## trigonal TlMnAsI₆ (P312), (11-20) face, 7.3 Å thick film
r²SCAN results
largest spin moment on one atom: 4.370 μB

## monoclinic TiSnPt₂Se₈ (Cm), sheet, 2-layer stack
optB88-vdW results
ionization energy: 5.60 eV

## monoclinic Y₂I₂Cl (C2/m), Hf_{Y} center (next to 1 Cl), on 1 of 12 sublattice sites
r2SCAN+D3(BJ) results
calculated widest gap near the Fermi level: 0.622 eV
calculated gap between filled and empty levels: 0.622 eV

## orthorhombic Au₃Cu₂In (Cmmm), (010) face, 19.4 Å thick film
r²SCAN results
work function: 4.62 eV

## tetragonal Mn₂CoAl (P4mm)
r²SCAN results
calculated band gap: 0.00 eV

## orthorhombic CuAg₃O₄ (Fmmm)
HSE results
remark: doubtful: it relaxed to a cell whose proportions differ from the given one's by over 8%
calculated band gap: 0.40 eV

## orthorhombic Zr₂TiSiO₈ (Cmm2), v_{Zr} (q = 0) center (site 2 of 2), 48-atom supercell, referenced to the pure elements
r²SCAN results
formation energy: 15.59 eV

## SrPdAuGa2 (Cmme)
GGA-PBEsol results
density of states within about 0.4 eV of the Fermi level: 0.501 states/eV per atom

## cubic Sc₂PtPd (Fm-3m), (110) face, 9.2 Å thick film
r2SCAN+SOC results
work function: 3.65 eV

## rhombohedral BN, Bᵢ (q = 0) center, 50-atom simulation cell
rVV10 results
calculated widest gap near the Fermi level: 1.043 eV
calculated gap between filled and empty levels: 0.568 eV
lab value: undoped BN (3-layer polytype, R3m): optical gap = 5.95 eV (8 K, micro-photoluminescence)

## trigonal Pt₇Zn₂ (P-31m)
HSE results
density of states within about 0.4 eV of the Fermi level: 0.553 states/eV per atom
shear modulus (Hill average): 73.81 GPa
Young's modulus (Hill average): 200.7 GPa
elastic constant C11: 360.7 GPa
elastic constant C12: 171.6 GPa
elastic constant C13: 181.1 GPa

## monoclinic Zr₂PdGe₂ (C2/m)
vdW-DF-C09 results
density of states within about 0.4 eV of the Fermi level: 0.490 states/eV per atom

## ZrNbFe2AsP (Pmn21)
GGA-PBEsol results
volume: 13.6 Å³/atom

## Sb4STe5, Bi substituting for Te (site 3 of 3) in a sheet, 1 in 10
HSE results
remark: doubtful: this method may have relaxed the cell to another structure than the given one
substitution energy: 1.15 eV

## monoclinic ordered In₀.₃₇₅Ga₀.₃₇₅Al₀.₂₅P (Pm), Si_{Ga} center (site 1 of 3), on 1 of 6 sublattice sites
r2SCAN+D3(BJ)-ATM results
remark: doubtful
net spin moment of the cell: 0.444 μB
largest spin moment on one atom: 0.055 μB

## triclinic K₃Ag₃Os₃I₂Cl₁₆ (P1), close dopant pair
r²SCAN results
net spin moment of the cell: 6 μB
largest spin moment on one atom: 1.278 μB

## PdIn2 (I4/mcm), neutral Pd vacancy, 24-atom cell, Pd-rich
GAM results
remark: doubtful: it includes the strain energy of another functional's geometry
formation energy: 1.71 eV

## orthorhombic ordered GeSe₀.₂₅Te₀.₇₅ (Pmc2₁), Sb_{Ge} center (next to 1 Se), 6.25% Sb doping
mBJ results
calculated gap between filled and empty levels: 0.000 eV

## Sr4Cu2Al3 (C2/m), (010) surface, 6.0 Å film
LDA results
work function: 1.91 eV

## trigonal ordered CdSe₀.₁₂₅Te₀.₈₇₅ (P3m1)
r²SCAN results
lattice constant a: 4.597 Å
lattice constant c: 30.11 Å

## Ti4C2AsP (P-6m2), neutral Ti interstitial, 32-atom cell
LDA results
density of states within about 0.4 eV of the Fermi level: 0.450 states/eV per atom

## monoclinic LiMgCl₂Br (P2₁/m), v_{Mg} (q = 0) center, 30-atom simulation cell
r²SCAN results
calculated widest gap near the Fermi level: 3.838 eV
calculated gap between filled and empty levels: 1.315 eV

## Pt7Cu (Fm-3m), Ag substituting for Cu, 1 in 4
AM05 results
remark: doubtful: it includes the strain energy of another functional's geometry
substitution energy: 0.51 eV

## Ba3CaRu2O9 (P63/mmc), F substituting for O (next to 1 Ru), 1 in 18
GGA-PBEsol results
remark: not the ground state
net spin moment of the cell: 7 μB
largest spin moment on one atom: 0.965 μB

## monoclinic HgSnS (P2₁/m), (010) face, 9.9 Å thick film
GGA-PBEsol results
mean distance to the nearest neighbour: 2.661 Å
distance between the film's outermost nuclei: 7.901 Å
shortest distance between two atoms: 2.501 Å

## tetragonal TaV₇Cr₂Mn₂ (I4mm)
PET-OMat-S (machine-learned potential) results
transverse speed of sound in a polycrystal: 2.723 km/s
elastic Debye temperature: 388.6 K

## TaWV2S8 (Pmm2), Sb substituting for V (site 1 of 2), 1 in 4
LDA results
remark: doubtful
net spin moment of the cell: 0.000 μB

## hexagonal SrPdP (P-6m2)
HSE results
remark: doubtful
density of states within about 0.4 eV of the Fermi level: 0.299 states/eV per atom

## cubic SrCa₃Pt (Pm-3m), Sr_{Pt} (q = 0) center, 40-atom supercell, referenced to the pure elements
GAM results
remark: doubtful: it includes the strain energy of another functional's geometry
formation energy: 4.80 eV

## KNa2BiBr6 (R3)
GGA-PBEsol results
calculated widest gap near the Fermi level: 3.587 eV
calculated gap between filled and empty levels: 3.587 eV

## monoclinic Hf₄CN₃ (C2/m), v_{C} (q = 0) center, 48-atom simulation cell
vdW-DF3-opt2 results
density of states within about 0.4 eV of the Fermi level: 0.284 states/eV per atom

## rhombohedral Fe₃GaAl (R-3m), (10-11) face, 8.3 Å thick film
PET-OMat-S (machine-learned potential) results
surface energy: 1.73 J/m2